Simulation summary

With DFT-PBEsol, we obtain for B3SbAs2 (space group Imm2) a theoretical band gap of 0.7 eV.

In experiments on unstrained NbAl3 (tI8 (Al3Ti type), I4/mmm), the band gap is 0 eV (a metal, no gap). Calculations on D022 NbAl3 ([110] axis strained uniaxially by -1%) with optB88-vdW yield a theoretical band gap of 0.0 eV.

Calculations on GaScN2 (space group No. 156) (constrained to the GaAlN2 lattice) with vdW-DF-cx yield a theoretical band gap of 3.1 eV.

With optB86b-vdW, we obtain for Al2BP3 (space group No. 119) ([100] axis strained uniaxially by -1%) a theoretical band gap of 0.8 eV.

Experimentally, unstrained SrZn2Sb2 (P-3m1) has a band gap of 0.27 eV (polycrystal, thermal gap from the Seebeck maximum). With DFT-PBEsol, we obtain for SrZn2Sb2 (space group No. 164) (biaxially strained by +1.5% in the (0001) plane) a theoretical band gap of 0.0 eV.

Experiment gives ZnO (P63mc) at ambient pressure a band gap of 3.2 eV (bulk). With GW (G0W0 from PBE), we obtain for rock-salt ZnO (space group No. 225) (at 12 GPa) a theoretical band gap of 2.6 eV.

Calculations on TiW2CN2 (space group No. 187) with DFT-HSE06 yield a theoretical band gap of 0.0 eV.

With DFT-PBE, we obtain for PtIn2 (space group Fm-3m) a theoretical band gap of 0.0 eV.

Experiment gives unstrained C (diamond, Fd-3m) a band gap of 5.5 eV (bulk). With GW (G0W0 from PBE), we obtain for C (space group No. 227) (biaxially strained by -0.8% in the (001) plane) a theoretical band gap of 5.4 eV.

With DFT (LDA), we obtain for InGaNAs (space group No. 160) a theoretical band gap of 0.0 eV.

Calculations on brucite MgH2O2 (space group No. 164) (at 3 GPa) with GW (G0W0 from PBE) yield a theoretical band gap of 7.9 eV.

Experiment gives PbSe (Fm-3m) at ambient pressure a band gap of 0.26 eV (295 K, optical absorption edge). Calculations on rock-salt PbSe (space group No. 225) (at 2 GPa) with B3PW91 yield a theoretical band gap of 1.0 eV.

When ZnSe (F-43m) is measured, the band gap is 2.8 eV (0 K). With PBE0@PBE, we obtain for ZnSe a theoretical band gap of 3.1 eV.

In experiments on NaBi (P4/mmm), the band gap is 0 eV (a metal, no gap). With DFT-PBE, we obtain for NaBi (space group P4/mmm) a theoretical band gap of 0.0 eV.

Calculations on Li4Cl3F (space group No. 221) with HSE06@PBE yield a theoretical band gap of 7.3 eV.

Calculations on InBPSb (space group No. 160) (biaxially strained by -1.5% in the (0001) plane) with WC yield a theoretical band gap of 0.2 eV.